First-principles data

r2SCAN run on tetragonal barium titanate finished: density = 5.97 g/cm³, cohesive energy = 6.46 eV/atom; vs measured: density = 6.017 g/cm³ (theoretical (fully dense) density)
PBE run on RhBe2 (I4/mmm) finished: formation energy = -0.5 eV per atom
r2SCAN+rVV10 run on rhombohedral Hg₂AuSbF₆ (R3, rhombohedral) finished: width of the clear window above the lowest plasmon = 0.00 eV, width of the hyperbolic range of photon energy = 2.65 eV, chroma C* = 16, lightness L* = 84, redness a* = -3, yellowness b* = 16
r2SCAN+rVV10 run on monoclinic SnBrF (P2₁, monoclinic) (remark: without LO-TO splitting) finished: highest zone-center phonon = 331 cm⁻¹
r2SCAN+rVV10 run on rhombohedral calcium uranate finished: calculated band gap = 2.5 eV
r2SCAN+rVV10 run on MnSe2 (Pnnm) finished: volume = 22 Å³ per atom; vs measured: MnSe2 (Pa-3): volume = 22.02 Å³/atom (diffraction)
r2SCAN+rVV10 run on hexagonal La₃ZrBi₂Sb₃ (P6₃/mcm, hexagonal), wavelength: 633, thickness: 10 finished: yellowness b* = 0.00, chroma C* = 2, share of sunlight that a flat surface absorbs = 49 %, transmittance of daylight through a film 10 nm thick = 24 %, width of the hyperbolic range of photon energy = 0.00 eV, contrast of the reflectance between polarisations at 633 nm = 4 points
RPBE run on TlSe-type InGaTe₂, compare: elements finished: volume in RPBE = 33.65 Å³ per atom, formation energy in RPBE = -0.311 eV per atom